Relaxed structures from a DFT study of interstitial Ar in Sc2O3 (Ia-3)

They can include metastable forms and reference structures, such as a clean host or a free molecule. Learned potentials proposed many of the starting structures, and made any amorphous part.

A periodic cell (ArO48Sc32, charge -1, atomic moments summing to 0.7 μB), relaxed in r2SCAN with forces of up to 0.22 eV/Å left:
81
Lattice="0 0 -9.8336 0 9.8336 0 9.8336 0 0" pbc="T T T"
Sc 7.371 2.105 -9.822
Sc 4.891 4.886 -9.814
Sc 7.383 7.056 -9.786
Sc 2.456 7.685 -9.831
Sc 0.18 0.158 -9.589
Sc 2.309 2.709 -9.646
O 3.787 1.343 -9.116
O 6.301 3.629 -8.866
O 1.39 6.211 -8.88
O 8.494 8.575 -8.795
O 4.058 8.448 -8.602
O 8.731 1.446 -8.496
O 0.785 3.768 -8.5
O 5.842 6.301 -8.52
O 6.205 0.898 -8.4
O 3.584 3.949 -8.394
O 8.523 5.889 -8.401
O 1.38 8.725 -8.373
O 1.439 1.413 -8.206
Sc 2.96 0.122 -7.729
Sc 4.957 2.469 -7.727
Sc 9.816 7.365 -7.653
Sc 2.089 4.943 -7.36
Sc 7.019 4.914 -7.355
Sc 7.714 9.815 -7.315
Sc 9.818 2.522 -7.169
Sc 4.887 7.366 -7.002
O 3.845 1.394 -6.266
O 8.526 4.003 -6.282
O 3.617 5.821 -6.261
O 6.175 8.869 -6.29
O 5.849 3.5 -6.175
O 0.947 6.288 -6.152
O 8.822 8.435 -6.052
Ar 1.323 0.067 -5.985
O 8.529 1.307 -5.866
O 1.384 3.504 -5.873
O 6.28 6.181 -5.833
O 3.548 8.482 -5.832
Sc 7.424 2.775 -4.86
Sc 4.927 4.905 -4.896
Sc 9.829 4.886 -4.887
Sc 2.461 7.015 -4.854
Sc 7.332 7.644 -4.864
Sc 4.875 9.798 -4.927
Sc 2.535 2.19 -4.807
Sc 9.382 0.111 -4.416
O 6.242 1.281 -4.037
O 8.443 6.143 -3.962
O 3.535 3.632 -3.937
O 1.327 8.49 -3.83
O 0.976 1.422 -3.651
O 8.912 3.552 -3.6
O 3.981 6.275 -3.589
O 5.805 8.453 -3.626
O 3.629 0.941 -3.511
O 6.209 3.956 -3.496
O 1.299 5.789 -3.482
O 8.421 8.652 -3.292
Sc 4.923 2.453 -2.764
Sc 0.035 7.31 -2.713
Sc 7.055 0.071 -2.462
Sc 2.802 4.87 -2.365
Sc 7.707 4.908 -2.43
Sc 2.12 9.793 -2.423
Sc 9.779 2.408 -2.099
Sc 4.94 7.357 -2.102
O 6.197 5.841 -1.352
O 3.662 8.861 -1.41
O 8.59 0.905 -1.258
O 5.908 1.399 -1.309
O 3.996 3.519 -1.268
O 1.274 3.954 -1.324
O 8.844 6.317 -1.253
O 0.955 8.446 -1.19
O 1.419 1.287 -1.029
O 6.374 8.525 -0.961
O 8.416 3.627 -0.933
O 3.526 6.179 -0.916
Sc 5.04 9.794 -0.06
Sc 9.816 4.974 -0.018

A periodic cell (ArO96Sc64), relaxed in r2SCAN:
161
Lattice="-9.8336 -9.8336 0 -9.8336 0 -9.8336 0 -9.8336 -9.8336" pbc="T T T"
O -11.217 -11.106 -18.725
O -13.811 -13.342 -18.376
O -16.13 -15.686 -18.346
Ar -17.981 -17.999 -17.994
Sc -12.654 -14.755 -17.211
Sc -11.946 -9.829 -17.196
Sc -14.769 -12.297 -16.854
Sc -10.053 -7.211 -16.808
O -16.067 -13.824 -16.163
O -13.476 -10.779 -16.152
O -15.689 -18.351 -16.132
O -13.825 -16.165 -16.067
O -10.804 -11.23 -16.023
O -8.428 -9.242 -15.84
O -18.345 -16.131 -15.689
O -13.38 -13.477 -15.692
O -11.236 -8.516 -15.667
Sc -12.297 -16.854 -14.77
Sc -14.784 -14.784 -14.784
Sc -17.211 -12.653 -14.754
Sc -12.313 -11.962 -14.754
Sc -9.872 -9.854 -14.675
Sc -7.404 -7.804 -14.735
Sc -9.826 -4.908 -14.699
O -13.341 -18.376 -13.81
O -16.164 -16.068 -13.824
O -11.233 -13.48 -13.832
O -8.445 -11.164 -13.754
O -13.355 -8.555 -13.834
O -10.779 -16.153 -13.476
O -15.692 -13.38 -13.476
O -13.833 -11.233 -13.48
O -13.477 -15.693 -13.38
O -8.555 -13.835 -13.355
O -6.194 -8.914 -13.373
O -8.908 -8.441 -13.401
O -10.776 -6.308 -13.436
O -18.376 -13.812 -13.341
O -11.148 -10.826 -13.322
Sc -14.754 -17.212 -12.653
Sc -9.845 -12.301 -12.634
Sc -16.853 -14.769 -12.296
Sc -11.962 -14.754 -12.312
Sc -12.634 -9.845 -12.3
Sc -7.725 -9.845 -12.277
Sc -2.795 -9.825 -12.28
Sc -11.933 -4.908 -12.268
Sc -14.754 -12.312 -11.961
Sc -9.829 -17.197 -11.946
Sc -4.907 -12.268 -11.933
Sc -9.827 -7.37 -11.913
O -11.106 -18.726 -11.215
O -8.517 -15.666 -11.24
O -13.48 -13.832 -11.233
O -16.023 -10.803 -11.229
O -6.19 -10.752 -11.224
O -11.107 -8.895 -11.228
O -13.751 -8.444 -11.165
O -8.54 -5.849 -11.214
O -10.826 -13.324 -11.148
O -18.725 -11.216 -11.105
O -8.895 -11.229 -11.108
O -3.97 -8.431 -11.126
O -5.852 -6.323 -11.127
O -10.763 -3.511 -11.107
O -11.23 -16.024 -10.804
O -16.152 -13.476 -10.778
O -6.307 -13.435 -10.777
O -13.323 -11.149 -10.826
O -3.51 -11.108 -10.763
O -8.427 -8.545 -10.751
O -11.223 -6.191 -10.753
Sc -7.21 -16.803 -10.057
Sc -9.853 -14.677 -9.87
Sc -14.676 -9.87 -9.853
Sc -4.907 -14.698 -9.827
Sc -12.3 -12.634 -9.844
Sc -17.196 -11.946 -9.827
Sc -7.37 -11.914 -9.827
Sc -9.83 -9.831 -9.83
Sc -4.908 -9.819 -9.824
Sc -12.277 -7.725 -9.844
Sc -2.456 -7.708 -9.841
Sc -7.373 -7.021 -9.825
Sc -9.825 -4.908 -9.818
Sc -4.926 -4.923 -9.842
Sc -12.281 -2.796 -9.824
O -15.834 -8.418 -9.253
O -8.441 -13.402 -8.908
O -11.229 -11.108 -8.895
O -6.307 -8.539 -8.89
O -13.373 -6.194 -8.914
O -3.517 -6.199 -8.893
O -8.435 -3.634 -8.887
O -13.835 -13.355 -8.554
O -15.667 -11.236 -8.514
O -5.849 -11.215 -8.541
O -10.751 -8.429 -8.544
O -0.988 -8.42 -8.525
O -8.891 -6.308 -8.538
O -9.236 -15.845 -8.43
O -11.164 -13.755 -8.444
O -8.545 -10.752 -8.428
O -13.401 -8.909 -8.439
O -3.633 -8.888 -8.435
O -6.202 -5.854 -8.438
O -11.127 -3.97 -8.431
O -8.527 -0.993 -8.417
Sc -14.736 -7.405 -7.806
Sc -9.844 -12.278 -7.725
Sc -4.916 -7.373 -7.721
Sc -9.843 -2.458 -7.707
Sc -7.803 -14.736 -7.405
Sc -11.913 -9.828 -7.369
Sc -7.021 -9.826 -7.373
Sc -7.721 -4.917 -7.372
Sc -2.837 -4.883 -7.392
Sc -6.976 -0.231 -7.201
Sc -9.825 -7.374 -7.021
Sc -4.875 -2.493 -7.001
O -13.435 -10.778 -6.307
O -8.539 -8.891 -6.307
O -11.128 -5.852 -6.323
O -6.202 -3.993 -6.303
O -8.914 -13.373 -6.194
O -10.752 -11.224 -6.189
O -5.853 -8.438 -6.202
O -3.992 -6.304 -6.201
O -1.372 -5.761 -6.23
O -8.893 -3.518 -6.198
O -6.323 -11.128 -5.852
O -8.439 -6.203 -5.853
O -11.214 -8.541 -5.848
O -3.514 -3.623 -5.842
O -6.226 -1.378 -5.754
Sc -12.268 -11.934 -4.907
Sc -14.697 -9.827 -4.906
Sc -9.818 -9.825 -4.907
Sc -4.923 -9.842 -4.925
Sc -7.373 -7.722 -4.915
Sc -2.492 -7.003 -4.876
Sc -9.843 -4.926 -4.923
Sc -4.918 -4.919 -4.918
Sc -7.393 -2.84 -4.881
O -8.431 -11.127 -3.969
O -6.303 -6.202 -3.993
O -1.387 -3.619 -3.953
O -8.888 -8.435 -3.633
O -5.842 -3.516 -3.621
O -3.952 -1.388 -3.618
O -11.107 -10.763 -3.51
O -6.198 -8.892 -3.516
O -3.621 -5.844 -3.515
Sc -9.824 -12.281 -2.795
Sc -4.882 -7.393 -2.837
Sc -7.707 -9.841 -2.455
Sc -7.001 -4.876 -2.493
O -5.759 -6.226 -1.376
O -3.618 -3.954 -1.388
O -8.42 -8.525 -0.989
Sc -0.002 -0.003 -0.002

A periodic cell (ArO96Sc64, charge +2), relaxed in r2SCAN:
161
Lattice="-9.8336 -9.8336 0 -9.8336 0 -9.8336 0 -9.8336 -9.8336" pbc="T T T"
O -11.257 -11.122 -18.746
O -13.842 -13.466 -18.413
O -15.952 -15.707 -18.319
Sc -11.917 -9.833 -17.196
Sc -12.621 -14.754 -17.128
Sc -14.765 -12.337 -16.873
Sc -9.809 -7.363 -16.883
O -13.465 -10.801 -16.184
O -8.545 -8.889 -16.154
O -16.037 -13.835 -16.139
O -15.693 -18.297 -16.025
O -13.816 -16.166 -16.001
O -10.781 -11.232 -16.048
O -18.244 -16.024 -15.721
O -13.371 -13.473 -15.684
O -11.216 -8.535 -15.712
Sc -9.866 -14.749 -14.759
Sc -12.307 -11.947 -14.761
Sc -14.739 -9.864 -14.767
Sc -9.858 -9.832 -14.781
Sc -4.931 -9.833 -14.757
Sc -7.381 -7.719 -14.758
Sc -12.301 -16.877 -14.715
Sc -14.761 -14.775 -14.72
Sc -17.21 -12.65 -14.746
O -8.508 -11.135 -13.852
O -13.37 -18.4 -13.782
O -16.153 -16.057 -13.793
O -11.247 -13.465 -13.813
O -13.34 -8.564 -13.839
O -15.698 -13.369 -13.459
O -13.824 -11.245 -13.476
O -8.932 -8.415 -13.489
O -10.758 -6.299 -13.483
O -10.775 -16.147 -13.447
O -18.383 -13.82 -13.365
O -8.563 -13.828 -13.367
O -11.149 -10.768 -13.374
O -6.233 -8.916 -13.371
O -13.475 -15.717 -13.325
Sc -9.876 -12.28 -12.657
Sc -14.775 -17.235 -12.608
Sc -7.842 -9.781 -12.371
Sc -16.87 -14.758 -12.282
Sc -11.953 -14.756 -12.284
Sc -12.663 -9.855 -12.31
Sc -2.785 -9.81 -12.284
Sc -11.9 -4.945 -12.323
Sc -9.842 -17.226 -11.936
Sc -14.762 -12.304 -11.943
Sc -9.848 -7.345 -11.94
O -6.409 -11.347 -11.742
O -8.529 -15.702 -11.253
O -11.158 -8.885 -11.255
O -11.115 -18.731 -11.224
O -13.469 -13.815 -11.225
O -16.045 -10.785 -11.22
O -8.565 -5.832 -11.209
O -10.777 -13.356 -11.128
O -18.731 -11.239 -11.119
O -9.018 -11.149 -11.122
O -13.832 -8.437 -11.12
O -3.941 -8.448 -11.079
O -5.873 -6.326 -11.106
O -10.798 -3.526 -11.113
O -6.452 -10.142 -10.893
O -11.203 -16.028 -10.757
O -16.153 -13.471 -10.771
O -3.6 -11.163 -10.811
O -13.365 -11.124 -10.783
O -8.529 -8.487 -10.762
O -11.258 -6.214 -10.771
Ar -6.501 -13.656 -10.514
Sc -7.351 -16.877 -9.847
Sc -9.837 -14.728 -9.848
Sc -12.308 -12.637 -9.839
Sc -17.217 -11.96 -9.83
Sc -14.766 -9.857 -9.83
Sc -19.656 -9.842 -9.834
Sc -9.929 -9.766 -9.848
Sc -12.275 -7.791 -9.843
Sc -2.425 -7.694 -9.818
Sc -7.391 -7.036 -9.823
Sc -14.441 -5.229 -9.796
Sc -9.843 -4.925 -9.813
Sc -4.927 -4.916 -9.834
Sc -12.288 -2.827 -9.81
Sc -7.576 -11.61 -9.728
Sc -4.779 -9.802 -9.698
O -8.455 -13.342 -8.91
O -11.261 -11.114 -8.883
O -16.15 -8.556 -8.877
O -6.278 -8.538 -8.865
O -3.523 -6.193 -8.902
O -8.453 -3.641 -8.883
O -13.219 -6.313 -8.775
O -8.847 -16.101 -8.572
O -5.877 -11.254 -8.559
O -0.907 -8.437 -8.555
O -13.813 -13.356 -8.544
O -15.706 -11.242 -8.536
O -10.804 -8.425 -8.527
O -8.906 -6.315 -8.521
O -11.114 -13.809 -8.449
O -8.623 -10.644 -8.392
O -13.481 -8.933 -8.441
O -3.584 -8.844 -8.38
O -6.212 -5.845 -8.424
O -11.142 -3.974 -8.421
O -8.56 -0.952 -8.434
Sc -9.875 -12.288 -7.717
Sc -14.745 -7.441 -7.667
Sc -4.92 -7.339 -7.717
Sc -9.835 -2.467 -7.722
Sc -7.702 -14.733 -7.386
Sc -16.874 -9.858 -7.371
Sc -11.957 -9.83 -7.361
Sc -7.73 -4.923 -7.357
Sc -2.796 -4.916 -7.396
Sc -6.999 -9.804 -7.333
Sc -9.842 -7.376 -7.006
Sc -4.918 -2.463 -7.025
O -13.465 -10.778 -6.316
O -8.547 -8.904 -6.307
O -11.124 -5.866 -6.283
O -1.269 -5.854 -6.332
O -6.204 -3.978 -6.273
O -8.889 -13.357 -6.228
O -10.758 -11.214 -6.204
O -5.837 -8.459 -6.21
O -3.951 -6.31 -6.214
O -8.893 -3.52 -6.195
O -6.305 -11.142 -5.871
O -3.509 -3.632 -5.859
O -11.231 -8.549 -5.835
O -8.449 -6.215 -5.821
O -6.31 -1.303 -5.83
Sc -12.237 -11.947 -4.966
Sc -7.387 -7.799 -4.952
Sc -4.869 -4.94 -4.962
Sc -9.817 -14.747 -4.94
Sc -9.836 -9.834 -4.898
Sc -2.432 -7.029 -4.937
Sc -7.39 -2.806 -4.903
O -6.254 -6.309 -4.115
O -8.438 -11.129 -3.98
O -1.39 -3.628 -3.986
O -3.906 -1.41 -3.695
O -8.887 -8.439 -3.621
O -11.111 -10.775 -3.516
O -6.198 -8.934 -3.537
O -3.609 -5.868 -3.537
O -5.88 -3.668 -3.535
Sc -4.877 -7.43 -2.853
Sc -9.827 -12.299 -2.803
Sc -7.129 -5.195 -2.758
Sc -7.719 -9.852 -2.456
Sc -4.652 -2.549 -2.329
O -5.844 -6.293 -1.369
O -3.634 -4.057 -1.391
O -8.43 -8.552 -0.937

A periodic cell (ArO96Sc64, charge -2), relaxed in r2SCAN:
161
Lattice="-9.8336 -9.8336 0 -9.8336 0 -9.8336 0 -9.8336 -9.8336" pbc="T T T"
O -11.156 -11.192 -18.771
O -16.048 -15.679 -18.268
O -13.813 -13.373 -18.35
Sc -12.721 -14.839 -17.231
Sc -11.857 -9.85 -17.161
Sc -9.822 -7.361 -16.854
Sc -14.778 -12.307 -16.816
Ar -11.422 -12.892 -16.317
O -10.209 -10.787 -16.339
O -16.119 -13.8 -16.13
O -13.396 -10.817 -16.062
O -8.479 -8.787 -16.144
O -15.654 -18.278 -16.023
O -13.817 -16.183 -16.031
O -18.274 -16.005 -15.672
O -11.241 -8.49 -15.667
O -13.6 -13.512 -15.621
Sc -12.308 -16.878 -14.731
Sc -17.228 -12.64 -14.743
Sc -9.842 -9.787 -14.731
Sc -4.917 -9.839 -14.734
Sc -7.362 -7.707 -14.738
Sc -14.767 -14.737 -14.62
Sc -12.646 -12.142 -14.317
O -13.354 -18.421 -13.796
O -11.133 -13.485 -13.8
O -8.455 -11.113 -13.78
O -13.355 -8.489 -13.809
O -16.184 -16.065 -13.729
O -10.778 -16.147 -13.472
O -10.771 -6.311 -13.462
O -8.528 -13.81 -13.36
O -15.806 -13.357 -13.432
O -11.21 -10.81 -13.406
O -6.202 -8.925 -13.351
O -8.858 -8.413 -13.441
O -13.484 -15.802 -13.316
O -18.418 -13.817 -13.34
O -14.043 -11.016 -13.343
Sc -14.765 -17.243 -12.597
Sc -9.859 -12.286 -12.648
Sc -16.886 -14.759 -12.263
Sc -12.048 -14.647 -12.34
Sc -2.814 -9.851 -12.277
Sc -12.682 -9.811 -12.279
Sc -7.722 -9.84 -12.277
Sc -11.935 -4.921 -12.302
Sc -14.624 -12.431 -11.969
Sc -9.859 -17.177 -11.945
Sc -4.915 -12.29 -11.927
Sc -9.833 -7.392 -11.942
O -11.125 -18.727 -11.238
O -8.547 -15.673 -11.23
O -18.722 -11.224 -11.16
O -6.198 -10.774 -11.213
O -16.042 -10.725 -11.221
O -11.124 -8.916 -11.229
O -8.541 -5.912 -11.244
O -10.757 -3.532 -11.172
O -10.776 -13.336 -11.104
O -8.899 -11.229 -11.111
O -3.973 -8.469 -11.092
O -13.818 -8.426 -11.122
O -5.863 -6.341 -11.073
O -13.445 -13.937 -11.023
O -16.121 -13.495 -10.759
O -6.314 -13.454 -10.762
O -3.515 -11.147 -10.76
O -11.233 -6.234 -10.808
O -11.218 -16.055 -10.737
O -13.343 -11.142 -10.742
O -8.446 -8.568 -10.749
Sc -9.863 -14.752 -9.85
Sc -17.122 -11.917 -9.915
Sc -9.816 -4.937 -9.873
Sc -7.387 -16.849 -9.83
Sc -4.936 -14.743 -9.831
Sc -12.301 -12.662 -9.804
Sc -7.384 -11.936 -9.822
Sc -14.75 -9.851 -9.85
Sc -4.888 -9.863 -9.798
Sc -9.845 -9.847 -9.829
Sc -12.295 -7.732 -9.843
Sc -2.445 -7.725 -9.816
Sc -7.371 -7.057 -9.815
Sc -4.941 -4.938 -9.77
Sc -12.261 -2.872 -9.841
O -8.452 -13.451 -8.894
O -11.23 -11.119 -8.875
O -6.294 -8.574 -8.893
O -16.141 -8.529 -8.892
O -13.398 -6.234 -8.916
O -8.38 -3.626 -8.946
O -3.517 -6.233 -8.848
O -11.184 -4.204 -8.652
O -8.42 -0.859 -8.583
O -8.902 -16.142 -8.548
O -13.826 -13.366 -8.48
O -15.648 -11.22 -8.54
O -5.867 -11.242 -8.534
O -0.92 -8.451 -8.547
O -10.779 -8.435 -8.549
O -8.887 -6.317 -8.549
O -11.13 -13.815 -8.424
O -8.553 -10.77 -8.431
O -13.459 -8.899 -8.44
O -3.606 -8.931 -8.41
O -6.213 -5.905 -8.386
Sc -9.599 -2.331 -7.86
Sc -9.848 -12.294 -7.723
Sc -14.764 -7.389 -7.723
Sc -4.9 -7.398 -7.716
Sc -7.743 -14.734 -7.366
Sc -16.843 -9.797 -7.367
Sc -11.948 -9.83 -7.371
Sc -7.033 -9.837 -7.368
Sc -7.721 -4.919 -7.376
Sc -2.819 -4.915 -7.354
Sc -9.849 -7.364 -7.03
Sc -4.917 -2.451 -7.006
O -13.462 -10.768 -6.299
O -8.559 -8.89 -6.318
O -11.142 -5.876 -6.307
O -1.289 -5.835 -6.309
O -6.192 -3.975 -6.306
O -8.94 -13.344 -6.199
O -10.779 -11.221 -6.2
O -5.884 -8.413 -6.216
O -3.991 -6.304 -6.189
O -8.819 -3.512 -6.244
O -6.313 -11.101 -5.851
O -11.237 -8.55 -5.859
O -8.443 -6.205 -5.866
O -6.326 -1.278 -5.853
O -3.524 -3.623 -5.827
Sc -12.294 -11.935 -4.912
Sc -9.84 -9.821 -4.916
Sc -4.893 -9.78 -4.95
Sc -7.388 -7.717 -4.918
Sc -2.463 -6.992 -4.913
Sc -9.812 -4.947 -4.887
Sc -4.927 -4.902 -4.911
Sc -0.004 -4.909 -4.914
Sc -7.385 -2.794 -4.917
O -8.451 -11.103 -3.996
O -6.328 -6.182 -3.978
O -1.412 -3.625 -3.99
O -8.911 -8.425 -3.641
O -5.856 -3.508 -3.618
O -3.981 -1.412 -3.616
O -11.13 -10.763 -3.525
O -6.222 -8.838 -3.538
O -3.64 -5.828 -3.514
Sc -9.838 -12.282 -2.827
Sc -4.928 -7.357 -2.814
Sc -7.706 -9.822 -2.474
Sc -7.025 -4.902 -2.455
O -3.634 -3.995 -1.391
O -5.864 -6.302 -1.284
O -8.439 -8.523 -0.962
Sc -9.822 -9.811 -0.048

A periodic cell (ArO96Sc64, charge -1, atomic moments summing to 0.7 μB), relaxed in r2SCAN:
161
Lattice="-9.8336 -9.8336 0 -9.8336 0 -9.8336 0 -9.8336 -9.8336" pbc="T T T"
O -11.159 -11.188 -18.764
O -16.057 -15.683 -18.268
O -13.81 -13.376 -18.326
Sc -12.714 -14.851 -17.253
Sc -11.855 -9.843 -17.16
Sc -9.827 -7.36 -16.854
Sc -14.773 -12.302 -16.804
Ar -11.443 -12.912 -16.311
O -10.235 -10.804 -16.32
O -16.117 -13.809 -16.143
O -8.489 -8.796 -16.145
O -15.662 -18.272 -16.029
O -13.832 -16.179 -16.047
O -13.38 -10.821 -16.037
O -18.272 -16.008 -15.678
O -11.243 -8.484 -15.667
O -13.621 -13.502 -15.547
Sc -12.311 -16.864 -14.739
Sc -14.837 -14.803 -14.715
Sc -17.218 -12.634 -14.742
Sc -9.845 -9.782 -14.73
Sc -4.917 -9.833 -14.738
Sc -7.376 -7.721 -14.741
Sc -12.648 -12.101 -14.331
O -13.356 -18.398 -13.794
O -11.193 -13.501 -13.758
O -8.462 -11.11 -13.779
O -13.356 -8.486 -13.807
O -16.192 -16.073 -13.743
O -10.784 -16.149 -13.466
O -10.77 -6.299 -13.462
O -8.546 -13.804 -13.364
O -15.744 -13.374 -13.447
O -11.216 -10.813 -13.402
O -8.863 -8.414 -13.44
O -13.496 -15.738 -13.341
O -18.391 -13.805 -13.347
O -14.041 -11.023 -13.341
O -6.199 -8.918 -13.349
Sc -14.759 -17.233 -12.605
Sc -9.859 -12.286 -12.645
Sc -16.869 -14.756 -12.27
Sc -11.998 -14.721 -12.293
Sc -12.677 -9.787 -12.276
Sc -7.722 -9.837 -12.276
Sc -2.81 -9.845 -12.277
Sc -11.939 -4.911 -12.299
Sc -9.845 -17.188 -11.946
Sc -14.693 -12.369 -11.936
Sc -4.912 -12.29 -11.925
Sc -9.829 -7.379 -11.944
O -11.123 -18.721 -11.234
O -8.553 -15.672 -11.231
O -18.717 -11.219 -11.158
O -6.199 -10.773 -11.208
O -16.031 -10.75 -11.231
O -11.122 -8.909 -11.233
O -8.53 -5.901 -11.247
O -10.755 -3.523 -11.171
O -13.458 -13.891 -11.102
O -10.783 -13.343 -11.105
O -8.902 -11.232 -11.113
O -3.973 -8.459 -11.096
O -13.818 -8.421 -11.12
O -5.852 -6.328 -11.086
O -11.232 -16.043 -10.761
O -16.125 -13.481 -10.763
O -6.316 -13.454 -10.76
O -13.339 -11.131 -10.756
O -3.511 -11.142 -10.759
O -8.445 -8.561 -10.752
O -11.228 -6.228 -10.806
Sc -17.141 -11.915 -9.901
Sc -9.814 -4.932 -9.877
Sc -7.387 -16.846 -9.836
Sc -9.855 -14.744 -9.842
Sc -4.942 -14.74 -9.826
Sc -12.3 -12.652 -9.809
Sc -7.381 -11.934 -9.82
Sc -4.888 -9.86 -9.799
Sc -14.745 -9.844 -9.842
Sc -9.841 -9.841 -9.831
Sc -12.288 -7.727 -9.845
Sc -2.45 -7.731 -9.813
Sc -7.368 -7.049 -9.821
Sc -4.929 -4.936 -9.79
Sc -12.258 -2.867 -9.838
O -8.456 -13.452 -8.899
O -11.231 -11.116 -8.88
O -6.293 -8.564 -8.894
O -16.141 -8.533 -8.904
O -13.398 -6.236 -8.922
O -3.513 -6.221 -8.867
O -8.384 -3.62 -8.941
O -11.185 -4.207 -8.651
O -8.91 -16.14 -8.554
O -10.778 -8.432 -8.551
O -8.881 -6.314 -8.55
O -8.43 -0.86 -8.572
O -13.822 -13.362 -8.506
O -15.654 -11.216 -8.545
O -5.859 -11.24 -8.527
O -0.922 -8.45 -8.549
O -11.128 -13.807 -8.427
O -8.549 -10.765 -8.433
O -13.462 -8.9 -8.446
O -3.604 -8.925 -8.407
O -6.205 -5.888 -8.404
Sc -9.612 -2.331 -7.851
Sc -9.843 -12.285 -7.721
Sc -14.771 -7.396 -7.74
Sc -4.898 -7.389 -7.721
Sc -7.755 -14.737 -7.376
Sc -16.847 -9.796 -7.369
Sc -11.949 -9.825 -7.372
Sc -7.031 -9.831 -7.372
Sc -7.721 -4.914 -7.379
Sc -2.816 -4.909 -7.358
Sc -9.848 -7.362 -7.034
Sc -4.92 -2.448 -7.014
O -13.464 -10.764 -6.301
O -8.556 -8.882 -6.32
O -11.148 -5.873 -6.307
O -1.286 -5.828 -6.31
O -6.197 -3.969 -6.308
O -8.926 -13.337 -6.198
O -10.777 -11.213 -6.202
O -5.88 -8.41 -6.216
O -3.989 -6.296 -6.196
O -8.833 -3.513 -6.239
O -11.238 -8.542 -5.857
O -8.454 -6.197 -5.859
O -6.325 -1.272 -5.856
O -6.303 -11.098 -5.849
O -3.526 -3.616 -5.838
Sc -9.832 -14.739 -4.914
Sc -12.291 -11.931 -4.914
Sc -9.839 -9.816 -4.92
Sc -4.901 -9.764 -4.947
Sc -7.388 -7.71 -4.918
Sc -2.461 -6.983 -4.913
Sc -9.823 -4.935 -4.897
Sc -4.929 -4.896 -4.914
Sc -7.39 -2.784 -4.921
O -8.442 -11.101 -3.998
O -6.327 -6.178 -3.977
O -1.402 -3.619 -3.991
O -8.905 -8.425 -3.637
O -5.866 -3.501 -3.62
O -3.979 -1.401 -3.617
O -11.125 -10.758 -3.526
O -6.217 -8.84 -3.536
O -3.642 -5.822 -3.516
Sc -9.832 -12.278 -2.828
Sc -4.929 -7.347 -2.811
Sc -7.706 -9.822 -2.478
Sc -7.032 -4.898 -2.458
O -3.634 -3.993 -1.374
O -5.866 -6.292 -1.284
O -8.435 -8.526 -0.965
Sc -9.824 -9.813 -0.045
